crystal & space group & case & functional & remark & result & lab value \\
\hline
CaPtAu$_2$ & P4/mmm & - & optPBE-vdW & - & electronic DOS in a window of about ±0.2 eV centered on the Fermi energy 0.190 states/eV per atom; average Fermi velocity 8.613 10⁵ m/s; polycrystalline shear modulus in the Voigt-Reuss-Hill approximation 31.49 GPa; Young's modulus (Voigt–Reuss–Hill average) 85.67 GPa; single-crystal elastic constant C11 139.6 GPa; single-crystal elastic constant C12 76.89 GPa & - \\
ordered CaHf$_{0.5}$Zr$_{0.5}$Sb$_{0.5}$P$_{1.5}$ & Pm & - & GGA-PBEsol & - & lowest q = 0 optical phonon frequency ν$_{opt}$ (minus sign if imaginary) 82.96 cm^-1 & - \\
Ba$_2$AuCu$_2$ & R$\bar{3}$m & - & GGA-PBEsol & - & ω$_p$ (basal plane) 3.346 eV; c-axis Drude plasma frequency 2.134 eV; ρ$_{0λ}$ averaged over transport directions 23.41 10⁻¹⁶ Ω m²; ρ$_{0λ}$ within the basal plane 20.16 10⁻¹⁶ Ω m²; ρλ along the c-axis 34.49 10⁻¹⁶ Ω m² & - \\
Ti2W & P-3m1 & - & HSE06 & doubtful: it includes the strain energy of another functional's geometry & ΔH$_f$ 0.06 eV atom⁻¹ & - \\
Pb$_3$ZnSTe$_2$Se & Pm & under uniaxial strain of +1.2% in the [001] direction & HSE06 & - & calculated E$_g$^dir 1.268 eV; strain-induced change in total energy 0.364 meV/atom; uniaxial stress σ (positive in tension) 0.305 GPa & - \\
PtNi2Al3 & P4/mmm & - & GAM & - & ΔH$_f$ -0.71 eV atom⁻¹ & - \\
SrSnTeO$_6$ & P312 & - & RPA@r2SCAN & - & ΔH$_f$ -2.01 eV atom⁻¹ & - \\
Ag$_5$Au & Pmmm & - & GGA-PBEsol & - & ΔH$_f$ -0.03 eV atom⁻¹ & - \\
K3Sc2AlSb3H3 & R3 & - & GGA-PBEsol & - & ΔH$_f$ -0.39 eV atom⁻¹ & - \\
RhCuGa$_2$ & I$\bar{4}$m2 & - & RPA@r2SCAN & - & ΔH$_f$ -0.43 eV atom⁻¹ & - \\
Si$_3$C & Pmn2$_1$ & biaxial ε$_∥$ = -1%, (100) plane & GGA-PBEsol & - & longest Si bond length in the first coordination shell 1.957 angstrom; ε$_⊥$ (normal to the (100) plane) 0.839 % & - \\
Ti6IrBi & Pm-3 & +1% biaxial strain in the (001) plane & HISS & - & strain-induced change in total energy 3.296 meV/atom; average in-plane stress (tensile positive) 3.059 GPa & - \\
TiAl3-type TaNi$_3$ & - & biaxial ε$_∥$ = -2.4%, (100) plane & HSE06 & - & cell volume per atom 11.7 Å3/atom & unstrained TaNi3 (I4/mmm): volume = 12.26 Å³/atom (diffraction) \\
SrTiSb & I4/mmm & +1% biaxial strain in the (110) plane & r²SCAN & - & lowest q = 0 optical phonon frequency ν$_{opt}$ (minus sign if imaginary) 78.39 cm^-1 & - \\
TaAg & P4/mmm & - & r2SCAN+rVV10 & - & cell volume per atom 17.1 Å3/atom & - \\
MgGaAlSeSTe$_2$ & P1 & - & GGA-PBEsol & - & direction-averaged hole mass m$_h$ (harmonic mean) 0.794 mₑ; polycrystalline shear modulus in the Voigt-Reuss-Hill approximation 16.76 GPa; Young's modulus (Voigt–Reuss–Hill average) 42.85 GPa; max. Γ phonon freq. (computed cell) 398.8 cm^-1; MgGaAlSe$_2$Te$_2$–MgGaAlS$_2$Te$_2$ mixing energy (P1 endmembers as reference) 0.655 meV/atom; Poisson's ratio (Hill) 0.278 & - \\
HfPdZn$_2$ & P4/mmm & - & SevenNet-0 (machine-learned potential) & - & single-crystal elastic constant C44 43.74 GPa; Poisson's ratio (Hill) 0.367; aggregate compressional wave velocity V$_P$ 4.367 km/s; aggregate shear-wave velocity V$_S$ 1.999 km/s; Θ$_D$ (elastic) 263.9 K & - \\
WPd$_2$ & Immm & biaxial ε$_∥$ = +2%, (001) plane & GGA-PBEsol & - & electronic DOS in a window of about ±0.2 eV centered on the Fermi energy 0.581 states/eV per atom; average Fermi velocity 5.020 10⁵ m/s; strain-induced change in total energy 18.48 meV/atom; average in-plane stress (tensile positive) 9.781 GPa & - \\
Ta$_{10}$NiPt & C2/m & - & r²SCAN & - & cell volume per atom 17.1 Å3/atom & - \\
CsRbH2Cl4 & I422 & - & DD-RSH-CAM+SOC & - & calculated E$_{gap}$ 8.96 eV & - \\
NaMgAuF6 & P312 & - & vdW-DF-C09 & - & ΔH$_f$ -2.27 eV atom⁻¹ & - \\
MoCuAl$_4$ & P4/mmm & - & LDA & - & electronic DOS in a window of about ±0.2 eV centered on the Fermi energy 0.438 states/eV per atom & - \\
chalcopyrite cadmium tin arsenide & - & under uniaxial strain of +2% in the [110] direction & LDA & - & calculated E$_{gap}$ 0.00 eV & unstrained CdSnAs2 (chalcopyrite, I-42d): band gap = 0.26 eV \\
Mn$_2$SnNi$_9$ & P$\bar{3}$m1 & - & GGA-PBEsol & - & bulk modulus B$_0$ 198 GPa & - \\
ordered RbAuSe$_{0.5}$Te$_{0.25}$S$_{0.25}$ & Imm2 & under 4 GPa & MACE-MPA-0 (machine-learned potential) & - & cell volume per atom 29.1 Å3/atom & - \\
LaPdSi & P$\bar{6}$m2 & - & GGA-PBEsol & - & electronic DOS in a window of about ±0.2 eV centered on the Fermi energy 0.791 states/eV per atom; average Fermi velocity 3.625 10⁵ m/s; polycrystalline shear modulus in the Voigt-Reuss-Hill approximation 23.73 GPa; Young's modulus (Voigt–Reuss–Hill average) 65.88 GPa; single-crystal elastic constant C11 153.8 GPa; single-crystal elastic constant C12 101.1 GPa & - \\
manganese aluminum boride MAB phase & - & - & r²SCAN & - & electronic DOS in a window of about ±0.4 eV centered on the Fermi energy 0.390 states/eV per atom; spin polarisation in the vicinity of the Fermi level 44.71 %; largest local magnetic moment (spin contribution) 0.533 μ_B & ordered moment = 0.71 μB (for Mn, at 1.6 K, by neutron diffraction) \\
MgRhSb & F-43m & - & GGA-PBEsol & - & single-crystal elastic constant C44 35.05 GPa; Poisson's ratio (Hill) 0.353; aggregate compressional wave velocity V$_P$ 4.675 km/s; aggregate shear-wave velocity V$_S$ 2.229 km/s; Θ$_D$ (elastic) 276.6 K & - \\
Sc$_3$ZnC & P6$_3$/m & - & MACE-MPA-0 (machine-learned potential) & doubtful & lowest q = 0 optical phonon frequency ν$_{opt}$ (minus sign if imaginary) 26.32 cm^-1 & - \\
In$_3$Te$_4$ & R$\bar{3}$m & - & rVV10 & - & lowest q = 0 optical phonon frequency ν$_{opt}$ (minus sign if imaginary) 15.62 cm^-1 & - \\
BaSrMnTeO$_6$ & F$\bar{4}$3m & - & BEEF-vdW & not the ground state & cell volume per atom 14.0 Å3/atom & - \\
HfCo$_2$Ga & Fm$\bar{3}$m & under uniaxial strain of -3% in the [111] direction & MACE-MPA-0 (machine-learned potential) & without LO-TO splitting & highest optical phonon frequency at Γ 236 cm^-1 & - \\